Calculated properties

Calculations on a freestanding sheet of GeBiSbSe4 with PBE yield a CBM depth below vacuum of 4.8 eV.
Calculations on Ba2ZnSb2 in Ibam with PBEsol yield an a-axis lattice constant of 7.134 angstrom, a length of lattice vector b of 14.04 angstrom, a unit cell dimension c of 6.910 angstrom, a ρ_calc of 5.598 g/cc, an average nearest-neighbor distance of 2.983 angstrom and a minimum first-shell coordination distance d_min of Zn of 2.756 angstrom. Measurements on it find a = 7.192, b = 14.133, c = 6.96 Å (200 K, diffraction, on the paper's own axes).
With PBE+U, we obtain for CuInF4 in Cmmm (+1.8% shear strain between [010] and [100]) a magnetic moment per atom of 0.0 μB per atom.
With MACE-MPA-0 (machine-learned potential), we obtain for InAlPSb in P3m1 a lowest Γ-point phonon frequency excluding acoustic modes (imaginary reported as negative) of 66.56 cm-1.
With r2SCAN+D3(BJ)-ATM, we obtain for Zr3C2N in P63/mcm (remark: doubtful: it includes the strain energy of another functional's geometry) a formation enthalpy of -1.2 eV/atom.
With GFN1-xTB (tight binding), we obtain for SnGe3 in P-4m2 a Hill-averaged shear modulus GH of 26.81 GPa, a modulus of elasticity (Hill average) of 71.19 GPa, a C11 of 106.2 GPa, a C12 of 45.55 GPa, a C13 of 55.82 GPa and a C33 of 93.40 GPa.
Calculations on cubic SrTiO3 in Pm-3m (+2.25% shear strain between [110] and [001]) with r2SCAN (remark: without LO-TO splitting) yield a highest-frequency Γ mode without LO–TO splitting of 554 cm-1. As measured, unstrained SrTiO3 (cubic perovskite, Pm-3m) has a highest zone-centre phonon of 546.1 cm⁻¹ (single crystal, 300 K, FTIR reflectivity).
Calculations on CoAg2Cu in Pmm2 (at 6 GPa) with PBEsol yield a density of states within about 0.2 eV of the Fermi energy of 0.916 states/eV per atom, a spin polarisation in the vicinity of the Fermi level of -66.32 % and a highest spin magnetic moment among all atomic sites of 1.570 μ_B.